{"compound": "In3Ga2As5 (indium gallium arsenide)", "space_group": "R3m", "system": "biaxial ε_∥ = +0.8%, (11-20) plane", "method": "PET-OMat-S (machine-learned potential)", "volume [Å³ per atom]": 27.7}
{"compound": "PdPtTe2 (palladium platinum telluride)", "space_group": "R3m", "method": "rev-vdW-DF2", "lattice constant a [Å]": 4.017, "lattice constant c [Å]": 19.84, "density [g/cm³]": 10.00, "mean distance to the nearest neighbour [Å]": 2.639}
{"compound": "HfSSe", "system": "two-dimensional crystal", "method": "DFT (PBEsol)", "remark": "without LO-TO splitting", "highest zone-center phonon [cm⁻¹]": 310}
{"compound": "NiAs-type NiTe", "space_group": "P63/mmc", "system": "-1.5% biaxial strain in the (0001) plane, other dimensions held", "method": "SevenNet-l3i5 (machine-learned potential)", "energy relative to the unstrained cell [meV/atom]": 6.602, "mean in-plane stress, positive in tension [GPa]": -3.951}
{"compound": "intermetallic YbPd2Pb2", "space_group": "I4/mmm", "system": "at 3 GPa", "method": "PW91", "remark": "doubtful: the average over energy may be far from the value at the Fermi level itself, and can even change the other way", "density of states within about 0.2 eV of the Fermi level [states/eV per atom]": 1.072}
{"compound": "diniobium pentoxide", "space_group": "I4/mmm", "method": "DFT (PBEsol)", "lowest optical phonon at the zone centre (negative if imaginary) [cm⁻¹]": -177.2}
{"compound": "intermetallic Fe8PtNi3", "space_group": "P-3m1", "system": "uniaxially strained by -1.5% along [0001]", "method": "DFT (PBEsol)", "volume [Å³ per atom]": 11.5}
{"compound": "KLaTiO4 (potassium lanthanum titanium oxide)", "space_group": "P4/nmm", "system": "biaxial ε_∥ = -1.6%, (001) plane", "method": "DFT (PBEsol)", "energy relative to the unstrained cell [meV/atom]": 4.050, "mean in-plane stress, positive in tension [GPa]": -2.792}
{"compound": "aluminium arsenide", "method": "DFT (PBEsol)", "hole mass (harmonic mean over directions) [m_e]": 0.230}
{"compound": "ScAl3O6 (scandium aluminum oxide)", "space_group": "R3", "method": "GW (G0W0@PBEsol)", "computed band gap [eV]": 7.92}
{"compound": "zinc tin trioxide", "space_group": "R32", "system": "biaxial ε_∥ = +1.2%, (0001) plane", "method": "HSE06@PBE", "computed smallest direct gap [eV]": 2.742, "observed": "unstrained ZnSnO3 (R-3): band gap 3.7 eV (powder, optical absorption)"}
{"compound": "V4C3Si", "space_group": "P63/mmc", "system": "on the lattice of Nb4C3Si", "method": "DFT (PBEsol)", "mean distance to the nearest neighbour [Å]": 2.225, "mean distance from the V site to its first shell of neighbours [Å]": 2.162}
{"compound": "CuSbSe2", "space_group": "Pnma", "system": "on the lattice of CuSbS2", "method": "PBE+D3(BJ)", "mean distance to the nearest neighbour [Å]": 2.374, "mean distance from the Se site to its first shell of neighbours [Å]": 2.366}
{"compound": "YLuTa2O8", "space_group": "C2", "system": "+1.2% biaxial strain in the (001) plane", "method": "DFT (PBE)", "hole mass (harmonic mean over directions) [m_e]": 1.861, "energy relative to the unstrained cell [meV/atom]": 2.208, "mean in-plane stress, positive in tension [GPa]": 2.483}
{"compound": "SnGe7Si2", "space_group": "R3m", "method": "PET-MAD-S 1.6 (machine-learned potential)", "shear modulus (Hill average) [GPa]": 37.08, "Young's modulus (Hill average) [GPa]": 93.01, "elastic constant C11 [GPa]": 116.4, "elastic constant C12 [GPa]": 39.50, "elastic constant C13 [GPa]": 31.75, "elastic constant C33 [GPa]": 128.8}
{"compound": "V2Te3S", "system": "two-dimensional crystal", "method": "rSCAN", "magnetic moment [μB per atom]": 0.33}
{"compound": "intermetallic MnZn4", "space_group": "Im-3m", "method": "DFT (PBE)", "remark": "not the ground state; doubtful", "density of states within about 0.4 eV of the Fermi level [states/eV per atom]": 0.752}
{"compound": "BAlN2", "space_group": "P4/mmm", "method": "DFT (PBEsol)", "volume [Å³ per atom]": 7.0}
{"compound": "MoWS2Se2", "space_group": "Pm", "system": "biaxial ε_∥ = -1.5%, (001) plane", "method": "GLLB-SC", "hole mass (harmonic mean over directions) [m_e]": 0.870}
{"compound": "SnSi4Ge5", "space_group": "R3m", "system": "uniaxially strained by -0.8% along [0001]", "method": "PET-OMAD-S (machine-learned potential)", "volume [Å³ per atom]": 22.5}
{"compound": "NbWMoSi6 (niobium tungsten molybdenum silicide)", "space_group": "Fmm2", "system": "biaxial ε_∥ = -2.4%, (001) plane", "method": "r2SCAN meta-GGA", "volume [Å³ per atom]": 13.2}
{"compound": "TaNbSe5 (tantalum niobium selenide)", "space_group": "Pm", "method": "r2SCAN meta-GGA", "density of states within about 0.2 eV of the Fermi level [states/eV per atom]": 0.589}
{"compound": "WGeSiO6", "space_group": "P2", "method": "DFT-LDA", "remark": "doubtful: it includes the strain energy of another functional's geometry", "formation energy [eV per atom]": -2.22}
{"compound": "yttrium sesquioxide", "space_group": "P-42_1c", "method": "DFT (PBEsol)", "electron effective mass [electron masses]": 0.50}